First-principles data

Ba2ZrTiO6 in P4/mmm, at 4 GPa by r2SCAN -> theoretical energy band gap 2.3 eV [experimental value: Ba2ZrTiO6 (alloy, Pm-3m) at ambient pressure: band gap 3.3 eV (diffuse reflectance)]
RbKH$_4$N$_2$ in Pm, -0.75% uniaxial strain along [100] by HSE06 -> theoretical energy band gap 3.7 eV
B1 InN, on the lattice of ZrN by BLYP (remark: doubtful: the gap is so narrow that the bands may be crossed or inverted) -> theoretical energy band gap 0.0 eV [experimental value: unstrained InN (P63mc): band gap 0.7 eV (photoluminescence)]
ScC in Fm$\bar{3}$m, on the lattice of NbC by PBE -> theoretical energy band gap 0.0 eV [experimental value: unstrained ScC (Fm-3m): band gap 0 eV (a metal, no gap)]
ordered WSe$_{1.5}$Te$_{0.5}$ in Pmm2 by HSEsol -> theoretical energy band gap 1.3 eV
HfO$_2$, 2D form by HSEsol -> theoretical energy band gap 6.5 eV
cubic CsO$_4$Cl, +2.4% biaxial strain in the (001) plane by GW (G₀W₀@PBEsol) -> theoretical energy band gap 8.6 eV
MgSc$_2$V$_2$Cd in Cmmm, +0.8% biaxial strain in the (001) plane by LAK -> theoretical energy band gap 0.0 eV